Simulation summary

formula & symmetry & experimental value & method & theoretical band gap [eV] \\
\hline
CoNi$_3$ & No. 194 & - & OFR2 & 0.0 \\
K2PdC2 & P-3m1 & optical gap = 2.55 eV (at the absorption edge's inflection point, at an unstated temperature, by diffuse reflectance, on a powder) & DFT-HSE06 & 2.3 \\
BaLaY3Si3O13 & P21 & - & DFT-HSE06 & 6.4 \\
BeAlAsTe & No. 25 & - & DFT-r2SCAN & 1.5 \\